First-principles data

Crystal; Symmetry; System; lab value; Method; Remark; Result
monoclinic MgZn2O3; Cm; +1% biaxial strain parallel to (010); MgZn2O3 (alloy, P63mc): band gap 3.99 eV (film, optical transmission); HSE06@PBE; -; computed energy gap 3.1 eV
cubic perovskite strontium titanium trioxide; -; biaxially strained by +1.5% in the (111) plane, cell otherwise fixed; -; PBEsol; -; "nearest-neighbor distance averaged over all atoms 2.128 Å; minimum first-shell coordination distance d_min of Sr 2.769 Å; maximum distance from Sr to its first-shell neighbors 2.796 Å"
Sc4InN5; C2/m; -; -; PET-MAD-S 1.6 (machine-learned potential); -; "shear modulus (VRH average) 140.0 GPa; polycrystalline Young's modulus (Hill) 336.9 GPa; ν (Hill average) 0.203; longitudinal sound velocity vl (polycrystalline) 8.473 km s⁻¹; vt (polycrystal) 5.170 km s⁻¹; Debye temperature from elastic constants 751.8 K"
orthorhombic WGeSi; Ibam; -1.2% [010] uniaxial strain; -; r2SCAN; -; "lattice parameter a 8.003 Å; b 9.156 Å; c lattice constant 4.625 Å; volumetric mass density 11.15 g/cm^3; nearest-neighbor distance averaged over all atoms 2.596 Å; minimum first-shell coordination distance d_min of Si 2.595 Å"
cubic Y4P2Te3; P-43m; -; -; LDA; doubtful: the gap is so narrow that the bands may be crossed or inverted; computed energy gap 0.1 eV
cubic RuSe2 (ruthenium diselenide); Pa-3; -; -; GW (G₀W₀@PBE); doubtful: the gap is so narrow that the bands may be crossed or inverted; computed minimum direct band gap 0.299 eV
hexagonal ThAu2; P6/mmm; at 1.5 GPa; ThAu2 (P6/mmm) at ambient pressure: volume 22.06 Å³/atom (diffraction); SevenNet-0 (machine-learned potential); -; volume per atom 23 Å³ per atom
hexagonal YAg2; P6/mmm; lattice parameters set to YGa2 values; -; LDA; -; "electronic DOS in a window of about ±0.2 eV centered on the Fermi energy 0.677 states/eV per atom; average Fermi velocity 5.079 10⁵ m/s"